{"compound": "SrCu2O2", "space_group": "I41/amd", "system": "uniaxially strained by +0.8% along [110]", "method": "r2SCAN+D4", "calculated band gap [eV]": 2.1, "observed": "unstrained SrCu2O2 (I41/amd): band gap 3.3 eV (298 K)"}
{"compound": "FeNi5Ga2", "space_group": "I4/mmm", "method": "PBEsol+DMFT", "largest lasting moment of a d shell in the paramagnet [μB]": 2.294, "largest instantaneous moment of a d shell [μB]": 2.565}
{"compound": "Y3Zn2CdIn6", "space_group": "C2/m", "system": "uniaxially strained by +2% along [010]", "method": "BLYP", "density of states within about 0.4 eV of the Fermi level [states/eV per atom]": 0.406}
{"compound": "HfPt2Se6", "space_group": "R-3", "method": "vdW-DF3-opt2", "calculated band gap [eV]": 0.7}
{"compound": "ordered Cd0.75Mg0.25Se", "space_group": "R3m", "method": "HSE06", "calculated smallest direct gap [eV]": 1.809}
{"compound": "LaCoNiAs2", "space_group": "I-4m2", "system": "uniaxially strained by -1% along [001]", "method": "optB86b-vdW", "density of states within about 0.2 eV of the Fermi level [states/eV per atom]": 0.904, "spin polarisation near the Fermi level [%]": -39.29, "largest spin moment on one atom [μB]": 0.452, "energy relative to the unstrained cell [meV/atom]": 0.230, "uniaxial stress, positive in tension [GPa]": -0.626}
{"compound": "RbRhSe2", "space_group": "R-3m", "method": "PBEsol", "remark": "doubtful", "static dielectric constant": 15}
{"compound": "Sr2Ag3In", "space_group": "Cm", "method": "BLYP", "density of states within about 0.2 eV of the Fermi level [states/eV per atom]": 0.597}
{"compound": "RbH", "space_group": "P63/mmc", "method": "r2SCAN", "volume [Å³ per atom]": 27, "observed": "RbH (Fm-3m): volume 27.50 Å³/atom (diffraction)"}
{"compound": "Ta4W4CuRu", "space_group": "Cmmm", "method": "PBEsol", "density of states within about 0.4 eV of the Fermi level [states/eV per atom]": 0.664, "shear modulus (Hill average) [GPa]": 97.72, "Young's modulus (Hill average) [GPa]": 260.9, "highest zone-centre vibration of the computed cell [cm⁻¹]": 205.6, "energy of mixing from Ta2W2Ru and Ta2W2Cu in the I4/mmm structure [meV/atom]": 22.06, "Poisson's ratio (Hill average)": 0.335}
{"compound": "ordered In0.5Al0.5P", "space_group": "P-4m2", "system": "(001)-plane biaxial strain: +2%", "method": "evGW0@PBEsol", "calculated band gap [eV]": 2.3, "observed": "In0.5Al0.5P (alloy, F-43m): smallest direct gap 2.69 eV (film, 5 K)"}
{"compound": "MnPt2", "space_group": "Immm", "method": "HSE12s", "remark": "not the ground state; without LO-TO splitting", "highest zone-center phonon frequency [cm⁻¹]": 208}
{"compound": "CaAg2In", "space_group": "I4/mmm", "method": "r2SCAN+D3(BJ)-ATM", "density of states within about 0.4 eV of the Fermi level [states/eV per atom]": 0.395}
{"compound": "ordered Na0.5Li0.5TaS2", "space_group": "P-3m1", "system": "(0001)-plane biaxial strain: -0.5%", "method": "PET-OMAD-S (machine-learned potential)", "remark": "without LO-TO splitting", "highest zone-center phonon frequency [cm⁻¹]": 378}
{"compound": "HfCo2Ag", "space_group": "P4/mmm", "method": "BLYP", "volume [Å³ per atom]": 15}
{"compound": "Sc3PtGa5", "space_group": "P-62m", "method": "LDA", "density of states within about 0.2 eV of the Fermi level [states/eV per atom]": 0.253}
{"compound": "Cs2KMoBr6", "space_group": "Fm-3m", "method": "HSEsol", "largest spin moment on one atom [μB]": 2.366}
{"compound": "MgGe2S2Se", "space_group": "Immm", "method": "mBEEF", "volume [Å³ per atom]": 20}
{"compound": "LaCoSi2", "space_group": "Cmcm", "method": "SevenNet-0 (machine-learned potential)", "volume [Å³ per atom]": 18}
{"compound": "CrFe4", "space_group": "I4/mmm", "method": "r2SCAN", "remark": "doubtful", "volume [Å³ per atom]": 12}
{"compound": "LiYCl4", "space_group": "C2/m", "system": "uniaxially strained by +1% along [010]", "method": "HSE06+D3", "remark": "without LO-TO splitting", "highest zone-center phonon frequency [cm⁻¹]": 308}
{"compound": "C49 hafnium disilicide", "method": "HSE06", "volume [Å³ per atom]": 16, "observed": "volume 16.23 Å³/atom (diffraction)"}
{"compound": "HgMn3S2Te2", "space_group": "Cm", "method": "HISS", "calculated band gap [eV]": 1.3}
{"compound": "rutile tin dioxide", "space_group": "P42/mnm", "system": "biaxially strained by +1.5% in the (100) plane, cell otherwise fixed", "method": "PBEsol+D3(BJ)-ATM+SOC", "calculated smallest direct gap [eV]": 0.707, "observed": "unstrained SnO2 (rutile, P42/mnm): band gap 3.5 eV"}